formula; space group; method; result; measured
La3Rh2Cu2Si4; Immm; r2SCAN; "unscreened plasma energy of free electrons 3.73 eV; least unscreened plasma energy over polarisations 3.29 eV; lowest plasmon 14.37 eV; plasmonic quality −ε1/ε2 at 633 nm 0.18; sunlight absorbed by an opaque piece 43 %; daylight through a 10 nm film 33 %"; -
Li2ScOsO6; P21/c; r2SCAN; "sizes of spin moments (with spin-orbit coupling, Os) 0.35 μB; net spin moment (with spin-orbit coupling) 0.76 μB per formula unit"; -
Ta4ZnGa; P4/mcc; r2SCAN; "quadrupole coupling size (Zn) 7.50 MHz; highest NQR line (Zn) 2.25 MHz; field gradient Vzz (Ga) 6.58 ×10²¹ V/m²; field gradient's asymmetry (Ga) 0.00; quadrupole coupling size (Ga) 27.2 MHz; highest NQR line (Ga) 13.6 MHz"; -
MgTi2Ni3; P4/mmm; r2SCAN; "nearest neighbours (Ti–Ni) 2.47 Å; nearest neighbours (Mg–Ni) 2.80 Å"; -
RbPtPaSe3; Cmcm; r2SCAN+rVV10; "band centre from the valence band top (filled shells, Pa 5f) -1.70 eV; electrons per atom (filled shells, Se 4p) 4.4; band centre from the valence band top (filled shells, Se 4p) -3.54 eV"; -
beta-SnS; Cmcm; r2SCAN+rVV10; "gap slope with pressure -124 meV/GPa; calculated gap slope with log volume 4.45 eV; calculated least direct gap slope with log volume 3.13 eV; hydrostatic bulk modulus 36.0 GPa"; SnS (Pnma): bulk modulus 38.68 GPa (polycrystal, 97% dense, ultrasonic speeds)
Ti5Nb2Mo4; P-1; r2SCAN; formation energy -0.02 eV per atom; -
Ti2W5; R-3m; r2SCAN; "mean Bader charge (Ti) 1.23 e; mean Bader charge (W) -0.49 e"; -
EuNb6Cl18; R-3; r2SCAN+rVV10; "field gradient Vzz (Nb) -10.4 ×10²¹ V/m²; field gradient's asymmetry (Nb) 0.01; quadrupole coupling size (Nb) 80.3 MHz; highest NQR line (Nb) 13.4 MHz"; -
AmAgZnP2; P3m1; r2SCAN; "plasma frequency 3.00 eV; rms Fermi velocity 3.78 ×10⁵ m/s; resistivity times mean free path 21.4 ×10⁻¹⁶ Ω m²; lowest plasma frequency 2.69 eV; highest plasma frequency 3.15 eV; resistivity times mean free path along best axis 20.0 ×10⁻¹⁶ Ω m²"; -
MoNi2Pt; Pnma; r2SCAN; resistivity times mean free path along worst axis 34.3 ×10⁻¹⁶ Ω m²; -
BaCa2LaRh; P4/mmm; r2SCAN; "quadrupole coupling size (Ca) 5.08 MHz; highest NQR line (Ca) 1.09 MHz; field gradient Vzz (La) -5.37 ×10²¹ V/m²; field gradient's asymmetry (La) 0.00; quadrupole coupling size (La) 26.7 MHz; highest NQR line (La) 5.73 MHz"; -
Y2FeAl3; R-3m; r2SCAN; "quadrupole coupling size (Al) 5.60 MHz; highest NQR line (Al) 1.55 MHz"; -
Na2Sc2HfSe6; C2/m; r2SCAN+rVV10; "energy above hull 5 meV/atom; cohesive energy 4.81 eV/atom; density 4.91 g/cm³; formation energy with spin-orbit coupling -1.758 eV/atom"; -
Ag2ZrSe3; P1; HSE06; "calculated least direct gap 1.67 eV; calculated band gap with spin-orbit coupling 1.41 eV"; -
BaIn4F12; Im-3m; r2SCAN; "electrons per atom (filled shells, Ba 5p) 5.9; band centre from the Fermi level (filled shells, Ba 5p) -14.21 eV; electrons per atom (filled shells, In 5s) 0.8; band centre from the Fermi level (filled shells, In 5s) -5.87 eV; electrons per atom (filled shells, In 5p) 0.5; band centre from the Fermi level (filled shells, In 5p) -7.80 eV"; -
Ag3Au7Sn2; P2/m; r2SCAN; "nearest neighbours (Au–Sn) 2.81 Å; nearest neighbours (Ag–Au) 2.86 Å"; -
NbV4Ru5; P4/mmm; r2SCAN; "field gradient Vzz (Nb) -2.54 ×10²¹ V/m²; field gradient's asymmetry (Nb) 0.00; quadrupole coupling size (Nb) 19.7 MHz; highest NQR line (Nb) 3.28 MHz"; -
cubic PbHfO3; Pm-3m; r2SCAN shifted to the HSE06 gap + spin-orbit coupling; "onset of direct absorption at 10 per μm 3.70 eV; direct absorption at 589 nm 0.00 per μm; efficiency of an ideal solar cell 0.5 μm thick by direct absorption 3.3 %"; -
ZrRh5Ga4; P4/mmm; r2SCAN; "interband ε2 (3 eV) 13; interband ε2 (5 eV) 7.7"; -
Y3Pd5Al; Imma; r2SCAN; "unscreened plasma energy of free electrons 3.36 eV; least unscreened plasma energy over polarisations 3.19 eV; lowest plasmon 11.14 eV; plasmonic quality −ε1/ε2 at 633 nm 0.33; sunlight absorbed by an opaque piece 41 %; daylight through a 10 nm film 34 %"; -
yttrium metaphosphate; C2221; HSE06; "calculated least direct gap 7.61 eV; calculated band gap with spin-orbit coupling 7.61 eV"; -
SrMg4Ir2; P42/mnm; r2SCAN; resistivity times mean free path along worst axis 21.0 ×10⁻¹⁶ Ω m²; -
Sr2NiAgP2; P-6m2; r2SCAN; "wavelength (dip in reflectance) 690 nm; reflectance (dip in reflectance) 24 %"; -